Calculated properties

According to PBE+U, the calcium nickel lead oxide CaNi2Pb2O7 (space group #36) has an average volume per atom of 12.7 Å³ per atom.

At the GGA-PBE level, intermetallic TbCoGa2Al2 (space group #63) shows an average volume per atom of 17.2 Å³ per atom.

At the GGA-PBE level, corundum-type rhodium(III) oxide (under biaxial strain of +1.5% in the (10-10) plane) shows an average volume per atom of 11.1 Å³ per atom.

According to GGA-PBE, CsCrP2Te7 (space group #5) (ε_[100] = -2%, uniaxial) has an average volume per atom of 40.0 Å³ per atom.

At the GGA-PBEsol level, intermetallic CoCuIn (space group #156) shows an average volume per atom of 14.0 Å³ per atom.

According to PET-MAD-S 1.6 (machine-learned potential), MoWN2 (space group P-6m2) (+0.8% biaxial strain in the (10-10) plane) has an average volume per atom of 10.2 Å³ per atom.

According to PET-OMat-S (machine-learned potential), the sodium manganese oxide Na2MnO3 (space group #12) (remark: not the ground state) has an average volume per atom of 10.9 Å³ per atom.

At the r2SCAN+rVV10 level, CaZnGeBi2 (space group #187) shows an average volume per atom of 30.2 Å³ per atom.

According to PET-OMAD-S (machine-learned potential), intermetallic Ru5Rh (space group #25) has an average volume per atom of 13.3 Å³ per atom.

According to PET-OMat-S (machine-learned potential), indium sulfide (In2S3) (space group #167) has an average volume per atom of 22.9 Å³ per atom. In experiments on In2S3 (R-3c), the volume is 21.83 Å³/atom (diffraction).

According to PBE+U, Co2Ni2Nb2O9 (space group P-3c1) has an average volume per atom of 11.1 Å³ per atom.

At the PBE+D3 level, LuNaSSe (space group #109) (ε_[110] = +1.5%, uniaxial) shows an average volume per atom of 22.4 Å³ per atom.

According to PET-OMat-S (machine-learned potential), GeBiSbSe4 (space group #160) (under biaxial strain of +1.5% in the (0001) plane) (remark: doubtful: it relaxed to a cell whose proportions differ from the given one's by over 8%) has an average volume per atom of 26.0 Å³ per atom.

According to PBE+U, the manganese vanadium fluoride MnVF5 (space group #15) has an average volume per atom of 14.0 Å³ per atom.

According to SevenNet-l3i5 (machine-learned potential), KCaZrTaO6 (space group #216) has an average volume per atom of 13.8 Å³ per atom.

According to PBE+D3, Sb2O2BrI (space group P4mm) has an average volume per atom of 22.1 Å³ per atom.

At the r²SCAN level, the zirconium niobium nitride ZrNbN2 (space group #166) shows an average volume per atom of 11.4 Å³ per atom.

At the MACE-MPA-0 (machine-learned potential) level, intermetallic CuCo7 (space group #123) (under biaxial strain of -0.5% in the (001) plane) shows an average volume per atom of 11.0 Å³ per atom.

According to GGA-PBEsol, the zirconium molybdenum nitride ZrMoN2 (space group #164) (at 7.5 gigapascals) has an average volume per atom of 10.6 Å³ per atom.

According to GGA-PBE, intermetallic ZnAl (space group #8) (under biaxial strain of +1% in the (001) plane) has an average volume per atom of 16.0 Å³ per atom.

At the GGA-PBEsol level, B2 HfCo (space group Pm-3m) (remark: not the ground state) shows an average volume per atom of 15.0 Å³ per atom. In experiments on it, the volume is 15.84 Å³/atom (diffraction).

According to PET-OMat-S (machine-learned potential), Zn2As2O7 (space group C2/m) (+1% biaxial strain in the (010) plane) has an average volume per atom of 12.6 Å³ per atom. Experiment gives unstrained Zn2As2O7 (C2/c) a volume of 12.13 Å³/atom (240 K, diffraction).

According to GFN1-xTB (tight binding), Sn6S (space group P-31c) has an average volume per atom of 20.0 Å³ per atom.

At the GGA-PBEsol level, A15 Mo3Ga (space group Pm-3n) shows an average volume per atom of 14.8 Å³ per atom. In experiments on it, the volume is 15.06 Å³/atom (30 K, diffraction).